Calculated properties

According to PBE, MgZrO$_{3}$ (I4/mcm) has a ΔH$_{f}$ of -2.7 eV atom⁻¹.
According to PBE+D3(BJ), Mo$_{2}$S$_{3}$Se (P2$_{1}$/m) (+1% [010] uniaxial strain) has a hole eff. mass (directional harmonic avg.) of 0.775 mₑ, a strain energy of 1.010 meV atom⁻¹ and a uniaxial stress (tension positive) of 1.962 GPa.
At the PBE level, GaAlN2 (P3m1) (-0.8% biaxial strain in the (10-10) plane) shows a cell volume per atom of 11 A^3/atom.
According to LDA, Ge$_{3}$HfTi$_{2}$O$_{9}$ (Cmmm) (at 2 GPa) has a cell volume per atom of 12 A^3/atom.
At the PBEsol level, La2Ni4Zn3Ge3 (P6/mmm) (-2.4% biaxial strain in the (0001) plane) shows a cell volume per atom of 16 A^3/atom.
According to PBE, AlIn$_{3}$O$_{6}$ (R3) (+1.6% (0001) biaxial strain, out-of-plane dimension fixed) has a calculated lowest direct band-gap energy E$_{dir}$ of 1.512 eV.
According to LDA, In$_{3}$Ga$_{3}$WO$_{12}$ (R3) (remark: doubtful: it includes the strain energy of another functional's geometry) has a ΔH$_{f}$ of -2.1 eV atom⁻¹.
As measured, unstrained InP3O9 (Cc) has a volume of 13.12 Å³/atom (diffraction). According to SevenNet-0 (machine-learned potential), InP3O9 (Cc) (+0.8% biaxial strain in the (001) plane) has a cell volume per atom of 14 A^3/atom.
According to SevenNet-0+D3(BJ) (machine-learned potential), BC$_{2}$N (Pmm2) (biaxial ε$_{∥}$ = -2.25%, (100) plane) has a min. optical phonon freq. at Γ (imag. as negative) of 655.1 cm⁻¹.
At the SevenNet-l3i5 (machine-learned potential) level, Ni2Au2In3Sn3 (P3m1) (+0.8% biaxial strain in the (10-10) plane) shows a strain energy of 0.644 meV atom⁻¹ and an average in-plane stress (tensile positive) of 0.592 GPa.
At the PBE level, Li2ZrTeO6 (R3) (+0.8% biaxial strain in the (0001) plane) shows a min. optical phonon freq. at Γ (imag. as negative) of 160.0 cm⁻¹, an average ε$_{∞}$ of 4.371 and a directionally averaged long-wavelength refractive index of 2.091.
According to LDA, AlBN$_{2}$ (R3m) (+1% axial strain along [0001] at fixed cross-section) has an average electron effective mass of 0.42 mₑ.
At the PET-OMat-S (machine-learned potential) level, Ge$_{3}$Si$_{3}$N$_{8}$ (P-6) (-1% [0001] uniaxial strain) shows a strain energy of 1.516 meV atom⁻¹ and a uniaxial stress (tension positive) of -4.203 GPa.
In experiments on C (P63/mmc), the volume is 5.66 Å³/atom (diffraction). At the SevenNet-l3i5 (machine-learned potential) level, hexagonal diamond (C) shows a cell volume per atom of 6 A^3/atom.
According to PBEsol, Ca$_{2}$TiMnO$_{6}$ (Fm-3m) (remark: not the ground state) has an average electron effective mass of 0.52 mₑ.
At the PBEsol level, ReMnAl2Sn2 (P-4m2) shows a cell length a of 4.197 angstrom, a lattice parameter c of 6.095 angstrom, a ρ$_{calc}$ of 8.238 g/cc and an average nearest-neighbor distance ⟨d$_{NN}$⟩ of 2.644 angstrom.